Calculated properties

r2SCAN meta-GGA gives Sc2Mn2CSi2 (space group C2/m) (spins ferromagnetic) an E_form of -0.62 eV per atom.
PET-OMat-S (machine-learned potential) gives CaMgMnGa2 (space group P4/mmm) an average volume per atom of 21.4 Å³ per atom.
GGA-PBEsol gives cubic Zr4Rh4SbAs3 (space group P-43m) (-1.5% uniaxial strain parallel to [001]) a directionally averaged hole effective mass (harmonic mean) of 0.381 m0, a strain energy per atom of 2.054 meV per atom and a σ (uniaxial, tension positive) of -2.291 GPa.
PET-MAD-S 1.6 (machine-learned potential) gives C11b Cr2Al an average volume per atom of 12.4 Å³ per atom.
r2SCAN+SOC gives cubic Ti3Sn (space group Pm-3m) (under biaxial strain of -1.2% in the (110) plane) an average volume per atom of 17.6 Å³ per atom.
WC predicts that LiH (space group Fm-3m) has a Poisson's ratio (Hill) of 0.068, a longitudinal wave velocity of the polycrystalline aggregate of 11.02 km/s, a vt (polycrystal) of 7.504 km/s and a Debye temperature (elastic) of 1216 K. Experimentally, LiH (Fm-3m) has a Poisson's ratio of 0.089 (powder, ultrasonic pulse-echo), a longitudinal speed of sound of 10.15 km/s (polycrystal, 298 K, 7Li isotope, Voigt average of single-crystal constants, ultrasound), a transverse speed of sound of 6.75 km/s (polycrystal, 298 K, 7Li isotope, ultrasound) and a Debye temperature of 1083 K (300 K, from elastic constants, from ultrasonic elastic constants).
SevenNet-0 (machine-learned potential) gives tetragonal Hf8Pt (space group I4/mmm) an E_form of -0.22 eV per atom.
AM05+U+SOC predicts that cubic Cu2ZnO4 (space group Fd-3m) has a maximum local spin moment of 0.914 Bohr magnetons and a largest absolute orbital contribution to an atom's magnetic moment of 0.083 Bohr magnetons.